Within BEEF-vdW, zircon-type BiVO$_4$ is found to have a volume per atom of 15.0 Å³/atom. In experiments on it, the volume is 14.63 Å³/atom (diffraction). BaV2O5(SeO3) [Pnma] was studied in BEEF-vdW, where its volume per atom equals 15.2 Å³/atom. As measured, it has a volume of 14.02 Å³/atom (296 K, diffraction). B11 ZrAg [P4/nmm, tetragonal] was studied in r²SCAN+D4, where its volume per atom equals 19.9 Å³/atom. When ZrAg (P4/nmm) is measured, the volume is 19.85 Å³/atom (diffraction). Bi2O2Se [I4/mmm] was studied in revPBE, where its volume per atom equals 19.5 Å³/atom. Experimentally, Bi2O2Se (I4/mmm) has a volume of 18.49 Å³/atom (diffraction).